First-principles data

Formula & Symmetry & Case & Functional & Remark & Result & lab value \\
\hline
ordered Zr0.5Ti0.5O2 & I-4m2, #119 & (100) facet, 7.8 Å thick film & HSEsol & - & ionization potential 7.89 eV & - \\
WCrSi4 & C2/m, #12 & (010) facet, 9.4 Å thick film & DFT-PBEsol & doubtful & density of states within about 0.2 eV of the Fermi level 0.634 states/eV per atom & - \\
Ti3O5 & - & (001) film, about 10 Å thick, with V for the outermost Ti & DFT-PBEsol & - & mean distance to the nearest neighbour 1.867 Å; height between the outermost atoms 7.880 Å; distance from a replaced site to the nearest atom of the rest of the film 1.839 Å & - \\
potassium fluoride & Fm-3m, #225 & (001) facet, 5.3 Å thick film & PBE+D4 & - & ionization potential 5.94 eV & KF (Fm-3m): ionisation energy = 10.44 eV (photoelectric threshold) \\
ZrTi2N2O & I4mm & (110) surface, 8.7 Å film & DFT-PBEsol & - & surface energy 1.23 J/m2 & - \\
tin & - & (001) thin film, approx. thickness 9 Å, Si instead of the outermost Sn & DFT (r2SCAN) & - & calculated band gap 0.00 eV & - \\
Al4In4Te2Se3S3 & P3m1, #156 & - & DFT (LDA) & - & energy of mixing from In8Te2Se3S3 and Al8Te2Se3S3 in the P3m1 structure 16.82 meV/atom & - \\
FeB & - & (010) film, about 7 Å thick & WC & - & magnetic moment 0.70 μB/atom & - \\
Li9Al4 & P-1, #2 & - & DFT-PBE & - & volume 16.7 Å³/atom & Li9Al4 (C2/m): volume = 17.16 Å³/atom (298 K, diffraction) \\
Cs2InTlH6 & Fm-3m, #225 & point defect Cd_{Tl}, 1 in every 4 substituted & DFT-PBE & - & calculated gap between filled and empty levels 0.000 eV & - \\
HfTiS2Se2 & Pm, #6 & nanosheet, number of layers: 1 & PBE+D3(BJ) & - & work function 5.42 eV & - \\
MgCdZn2O4 & Amm2 & (010) surface, 7.9 Å film & DFT (r2SCAN) & - & mean distance to the nearest neighbour 1.910 Å; distance between the film's outermost nuclei 6.915 Å; shortest distance between two atoms 1.867 Å & - \\